Calculated properties

* Al8Cu6IrRu in Cmmm, orthorhombic: PBE lattice constant a 6.012 angstrom, lattice constant b 23.03 angstrom, c lattice constant 3.111 angstrom
* Co9S8 in I4/mmm, tetragonal, O atom occupying a S lattice site (O_S) (5-fold site), on 1 of 16 sublattice sites: PBEsol lattice constant a 6.790 angstrom, c lattice constant 9.659 angstrom, average distance from the impurity site to the 5 nearest atoms 2.104 angstrom, change in cell volume per atom -0.710 %
* Si4Ge3Sn in Pm, monoclinic: PBEsol lattice constant a 6.587 angstrom, lattice constant b 3.982 angstrom, c lattice constant 6.913 angstrom, volumetric mass density 4.112 g/cm3, nearest-neighbor distance averaged over all atoms 2.408 angstrom, angle β between the conventional lattice vectors a and c 90.08 degrees
* A15 Nb3Pb in Pm-3n, In substituting for Pb, 25% In: PBE lattice constant a 5.356 angstrom, average distance from the impurity site to the 12 nearest atoms 2.966 angstrom, change in cell volume per atom -0.639 %
* δ-MoN in P63mc: PBEsol lattice constant a 5.678 angstrom, c lattice constant 5.628 angstrom; vs experiment: a = 5.725, c = 5.608 Å (hexagonal, N superlattice)
* Mo3Ta3N4 in P4mm, tetragonal, O atom occupying a N lattice site (O_N) (site 4 of 4), 25% O-doped: r2SCAN lattice constant a 3.039 angstrom, c lattice constant 12.58 angstrom, average distance from the impurity site to the 6 nearest atoms 2.223 angstrom, change in cell volume per atom 0.353 %
* Cr5Te8 in C2/m, Fe substituting for Cr (7-fold site), 1 in 10: LDA lattice constant a 11.12 angstrom, lattice constant b 7.677 angstrom, c lattice constant 8.675 angstrom, average distance from the impurity site to the 7 nearest atoms 2.586 angstrom, change in cell volume per atom -1.409 %
* double perovskite TiLa2MgO6: PBE lattice constant a 5.580 angstrom, lattice constant b 5.653 angstrom, c lattice constant 9.678 angstrom, volumetric mass density 5.932 g/cm3, nearest-neighbor distance averaged over all atoms 2.076 angstrom, angle β between the conventional lattice vectors a and c 125.1 degrees; vs experiment: a = 5.564 Å (powder XRD, on the paper's own axes)